First-principles data

When CdSn3O4 (Amm2) (+2% biaxial strain in the (001) plane, other dimensions held) is calculated with HSE06+D3(BJ) (remark: without LO-TO splitting), the highest Γ-point phonon frequency is 510 cm⁻¹. When orthorhombic Hf3Nb3Pd2 (Immm, No. 71) is calculated with SevenNet-l3i5 (machine-learned potential), the average volume per atom is 19 A^3/atom. When monoclinic Al4GeO8 (C2/m, No. 12) (ε = +2% along [100], all other strain components zero) is calculated with hybrid DFT (HSE06), the calculated smallest valence-to-conduction band gap at the same k-point is 5.867 eV. We ran DFT (PBEsol) on tetragonal NiPd2 (I4/mmm, No. 139) (remark: without LO-TO splitting) and found that its highest Γ-point phonon frequency is 239 cm⁻¹. We ran r2SCAN+D3(BJ) on trigonal Al2S2Se3Zn2 (P-3m1, No. 164) and found that its average volume per atom is 21 A^3/atom. When tetragonal AlCd2LiSe4 (I-4, No. 82) (at 2 GPa) is calculated with DFT (PBEsol), the average volume per atom is 24 A^3/atom. When orthorhombic F7InLuSc (Amm2, No. 38) is calculated with DFT (r2SCAN), the average volume per atom is 15 A^3/atom. Experiment gives SeZn (zinc blende, F-43m) at ambient pressure a highest zone-centre phonon of 205 cm⁻¹ (powder, 300 K, Raman scattering). When sphalerite SeZn (at 0.5 GPa) is calculated with Stillinger-Weber (force field) (remark: without LO-TO splitting), the highest Γ-point phonon frequency is 340 cm⁻¹. When trigonal Ba2Cl2S (P-3m1, No. 164) is calculated with rVV10, the single-crystal elastic constant C33 is 42.28 GPa, the single-crystal elastic constant C44 is 22.41 GPa and the Poisson's ratio from the Hill-averaged bulk and shear moduli is 0.324. When trigonal Ge2Si3Sn (P3m1, No. 156) (ε_[0001] = -0.8%, uniaxial) is calculated with GFN1-xTB (tight binding), the strain energy E_s is 0.573 meV/atom and the longitudinal stress in uniaxial tension (+) or compression (−) is -0.953 GPa. We ran DFT (r2SCAN) on CsYIn2BrCl5 (P1) and found that its electron effective mass is 0.94 m₀. When rhombohedral CNaO3 (R-3c, No. 167) is calculated with TM (remark: doubtful: the average over energy may be far from the value at the Fermi level itself, and can even change the other way), the DOS within ~0.2 eV of E_F is 0.795 states/eV per atom. We ran HSE06+D3 on monoclinic F6NO2P (C2/m, No. 12) (at 2 GPa) (remark: doubtful: two programs disagree under rVV10) and found that its a is 8.463 angstrom, its minimum first-shell distance around N is 1.122 angstrom, its maximum first-shell bond length around nitrogen is 1.122 angstrom and its relative volume change is -7.669 %. We ran BLYP on monoclinic Hf2O7Sc2 (C2/m, No. 12) and found that its electron effective mass is 1.91 m₀. When rhombohedral In (R-3m, No. 166) is calculated with BEEF-vdW, the DOS within ~0.4 eV of E_F is 0.570 states/eV per atom. When trigonal BrNaO6Pd (P312, No. 149) is calculated with DFT (PBEsol), the lowest optical phonon frequency at Γ (imaginary shown as negative) is 151.6 cm⁻¹, the ε_∞ (isotropic average) is 5.773 and the directionally averaged long-wavelength refractive index is 2.403. When hexagonal GeNiZr (P6_3mc, No. 186) is calculated with r2SCAN+rVV10, the formation energy from the elements is -0.8 eV atom⁻¹. We ran B3LYP on tetragonal Ba3BeN2O (P4/mmm, No. 123) and found that its calculated energy gap is 1.9 eV. In experiments on CdO4Zn3 (alloy, P63mc), the band gap is 2.46 eV (film, near-band-edge luminescence). When tetragonal CdO4Zn3 (P-4m2, No. 115) is calculated with hybrid DFT (HSE06), the calculated smallest valence-to-conduction band gap at the same k-point is 1.828 eV. We ran Stillinger-Weber (force field) on tetragonal Hg4S3Te (P-4m2, No. 115) and found that its single-crystal elastic constant C44 is 25.05 GPa, its Poisson's ratio from the Hill-averaged bulk and shear moduli is 0.354, its longitudinal sound speed in the polycrystalline material is 3.282 km/s, its aggregate shear-wave velocity V_S is 1.561 km/s and its elastic-constant Debye temperature T_D is 174.3 K. As measured, unstrained AuPd (alloy, Fm-3m) has a resistivity of 23.53 μΩ cm (293 K, recommended value from a critical evaluation of measurements). We ran DFT (PBEsol) on tetragonal AuPd (I4_1/amd, No. 141) (constrained to the PtPd lattice) and found that its ρ_ph(300 K) in the ab plane is 3.388 micro-ohm cm, its c-axis electron-phonon resistivity at 300 K is 3.889 micro-ohm cm, its electron-phonon coupling strength λ is 0.105 and its mean free path of electrons at 300 K is 39.16 nm. When trigonal Pb2S2SnTe (P-3m1, No. 164) (at 2 GPa) is calculated with hybrid DFT (HSE06), the calculated smallest valence-to-conduction band gap at the same k-point is 0.448 eV. When tetragonal AgBiCu (I4mm, No. 107) is calculated with DFT (PBEsol) (remark: doubtful: differences from other cells or methods may come from unequal k-meshes, smearings or other settings), the lowest optical phonon frequency at Γ (imaginary shown as negative) is 46.13 cm⁻¹. We ran r2SCAN+D3(BJ) on trigonal Ag2Cl6Hf (P-31m, No. 162) and found that its average volume per atom is 25 A^3/atom. We ran DFT (r2SCAN) on monoclinic NiSi (C2/m, No. 12) and found that its average Ni-site bond length (4 nearest neighbors) is 2.290 angstrom. When tetragonal GaMgPt2 (P4/mmm, No. 123) is calculated with DFT (r2SCAN), the average volume per atom is 15 A^3/atom. When MoWO3 (R3c) is calculated with DFT (r2SCAN), the theoretical density is 10.36 g/cm³, the nearest-neighbor distance averaged over all atoms is 2.052 angstrom, the a is 4.625 angstrom, the unit-cell parameter c is 17.02 angstrom, the average distance between Mo and its 6 nearest neighbours is 2.102 angstrom and the average distance between W and its 6 nearest neighbours is 2.086 angstrom. As measured, CuGaO2 (R-3m) has a density of 6.034 g/cm³ (X-ray). When tetragonal CuGaO2 (I-42d, No. 122) is calculated with DFT (r2SCAN), the theoretical density is 5.850 g/cm³, the nearest-neighbor distance averaged over all atoms is 1.916 angstrom, the a is 4.644 angstrom, the unit-cell parameter c is 8.699 angstrom and the average O-site bond length (4 nearest neighbors) is 1.977 angstrom. When tetragonal BiCu2LaO2Se2 (P4mm, No. 99) is calculated with DFT (LDA), the bulk elastic modulus is 90 GPa. We ran r2SCAN+rVV10+SOC on tetragonal SiY2 (I4/mcm, No. 140) and found that its average volume per atom is 26 A^3/atom. When LaPtAsF (P4/nmm) is calculated with DFT (r2SCAN), the average volume per atom is 18 A^3/atom. We ran HISS on cubic Se3W (Im-3, No. 204) and found that its average volume per atom is 22 A^3/atom.